{"formula": "B2 YAu", "sg": "Pm-3m", "case": "neutral Y vacancy, 32-atom cell, Au-rich", "xc": "SevenNet-l3i5 (machine-learned potential)", "E_form [eV]": 0.03}
{"formula": "TiPdSi2", "sg": "Pmn2_1, no. 31", "case": "substitutional germanium on the silicon site (Ge_Si) (next to 4 Pd, 4 Si and 3 Ti), 1 in every 16 substituted", "xc": "PET-OMat-S (machine-learned potential)", "energy of substitution [eV]": 0.41}
{"formula": "PtNiSe2", "sg": "R3m, no. 160", "case": "two-dimensional crystal, 2L", "xc": "PBE+D3(BJ)", "average distance from each atom to its closest neighbor [Å]": 2.373, "vertical height h between the lowest and highest atoms [Å]": 9.815, "average spacing between neighboring layers [Å]": 6.142}
{"formula": "CdZnMo2O8", "sg": "P2", "xc": "GGA-PBE", "remark": "doubtful: it includes the strain energy of another functional's geometry", "formation enthalpy [eV/atom]": -1.73}
{"formula": "zirconium monoarsenide", "sg": "Fm-3m, no. 225", "case": "neutral oxygen in an interstitial position (O_i), 32-atom supercell", "xc": "DFT-LDA", "D(E) averaged from about 0.4 eV below to about 0.4 eV above E_F [states/eV per atom]": 0.539}
{"formula": "calcium zirconium sulfide", "sg": "Pnma, no. 62", "case": "(010) face, 7.4 Å thick layer", "xc": "r2SCAN+D3(BJ)", "theoretical E_g^dir [eV]": 1.651}
{"formula": "Hf2Se3S", "case": "sheet", "xc": "HSE03", "theoretical electronic band gap [eV]": 1.19}
{"formula": "Ru2CoSn", "sg": "Fm-3m, no. 225", "case": "(110) face, 6.5 Å thick layer", "xc": "r²SCAN", "remark": "doubtful", "work function [eV]": 4.54}
{"formula": "CdBiO2Cl", "sg": "P2_1/m, no. 11", "measured": "volume = 18.65 Å³/atom (293 K, diffraction)", "xc": "PBE+D3(BJ)", "volume per atom [Å³ per atom]": 19.1}
{"formula": "ordered In1.5Al0.5O3", "sg": "R3, no. 146", "xc": "r²SCAN", "theoretical largest gap near E_F [eV]": 2.412, "theoretical energy gap between occupied and unoccupied states [eV]": 2.412}
{"formula": "L12 LaPb3", "xc": "rSCAN", "remark": "doubtful: the average over energy may be far from the value at the Fermi level itself, and can even change the other way", "D(E) averaged from about 0.4 eV below to about 0.4 eV above E_F [states/eV per atom]": 0.587}
{"formula": "AuZn", "sg": "P6_3/mmc, no. 194", "case": "(10-10) face, 10.2 Å thick layer", "xc": "SevenNet-l3i5 (machine-learned potential)", "E_surf [J/m2]": 0.50}
{"formula": "Cd2HgCl6", "case": "neutral missing cadmium atom (v_Cd) in a sheet, 27-atom supercell", "xc": "GGA-PBE", "vertical height h between the lowest and highest atoms [Å]": 3.608, "mean outward displacement of first-shell atoms from the defect site [Å]": 0.269, "largest displacement magnitude among host-lattice atoms [Å]": 0.771}
{"formula": "ZnHgSSe", "sg": "R3m, no. 160", "case": "(11-20) face, 6.1 Å thick layer", "xc": "PW91", "theoretical electronic band gap [eV]": 1.36}
{"formula": "21R-silicon carbide", "sg": "R3m, no. 160", "case": "substitutional gallium on the silicon site (Ga_Si) (site 2 of 7), 4.76% Ga doping", "xc": "GGA-PBEsol", "unit cell dimension a [Å]": 3.090, "c-axis length [Å]": 53.05, "doped-site bond distance d_avg, averaged over the 4 nearest neighbours [Å]": 1.996, "lattice volume change on a per-atom basis [%]": 0.866}
{"formula": "TaMn2Al", "sg": "Fm-3m", "xc": "DFT-LDA", "net spin moment [Bohr magnetons per atom]": 0.49}